NaSrTaSiO6 (F-43m) | HSE | formation energy -2.82 eV per atom
trigonal yttrium thorium beryllium silicide (YThBe₂Si₂) (#164) | r²SCAN | formation energy -0.69 eV per atom
tetragonal intermetallic VW₁₂Pb (#139) | r²SCAN | formation energy 0.07 eV per atom
tetragonal cobalt thiogallate (CoGa₂S₄) (#82) | r²SCAN+rVV10 | formation energy -0.74 eV per atom
orthorhombic intermetallic VRu₂Ir (#63) | r²SCAN | formation energy -0.30 eV per atom
orthorhombic Hf₂O₂N (#71) | r²SCAN+D4 | formation energy -2.95 eV per atom
Ba2CaLa5Ga12 (R-3m) | r²SCAN+rVV10 | formation energy -0.70 eV per atom
triclinic Sr₈Ca₈Y₇Ru₈O₄₅(BO₃) (#1) | r²SCAN | formation energy -2.67 eV per atom
cubic yttrium monoarsenide (YAs) (#216) | HSE | formation energy -1.21 eV per atom; vs experimental value: YAs (Fm-3m): formation enthalpy = -324 kJ/mol, or -1.68 eV/atom (298 K, thermochemical tables)
trigonal KMg₃Ti₂Sb₃O₁₅ (#147) | r²SCAN+rVV10 | formation energy -2.48 eV per atom
hexagonal yttrium americium boride (Y₇AmB₁₆) (#191) | r²SCAN | formation energy -0.57 eV per atom
tetragonal lutetium iridium boride (LuIr₂B₂) (#139) | GGA-PBEsol | formation energy -0.70 eV per atom